compound  space group  system  theory  result  measured
W5Mo2  #12  (010) biaxial strain, ε = -0.8%  PBE  N(E) within ~0.2 eV of EF 0.512 states/eV per atom; strain energy Es 3.208 meV atom⁻¹; mean in-plane stress (negative in compression) -3.868 GPa  -
rock-salt TiC  Fm-3m  -  optB88-vdW  N(E) within ~0.2 eV of EF 0.148 states/eV per atom  -
Hf2WMo2C5  #166  -3% (0001) biaxial strain, out-of-plane dimension fixed  PBE  N(E) within ~0.2 eV of EF 0.448 states/eV per atom  -
HfZr2TiN4  #25  (001) biaxial strain, ε = -2%  r2SCAN  N(E) within ~0.2 eV of EF 0.248 states/eV per atom; strain energy Es 17.95 meV atom⁻¹; mean in-plane stress (negative in compression) -12.90 GPa  -
TaMoS4  -  two-dimensional crystal  r2SCAN+rVV10  N(E) within ~0.2 eV of EF 0.403 states/eV per atom  -
HgZnSTe  R3m  -  PBEsol  N(E) within ~0.2 eV of EF 0.062 states/eV per atom  -
CrB-type HfAl  #63  pressure: 5 GPa  r2SCAN  N(E) within ~0.2 eV of EF 0.485 states/eV per atom; Fermi velocity averaged over the Fermi surface 5.429 10⁵ m/s; melting temperature 2024 K  HfAl (Cmcm) at ambient pressure: melting point = 2073 K (congruent melting point from the assessed Al-Hf phase diagram)
ZrRh  Pm-3m  -  PBE  N(E) within ~0.2 eV of EF 0.971 states/eV per atom; Fermi velocity averaged over the Fermi surface 5.391 10⁵ m/s  -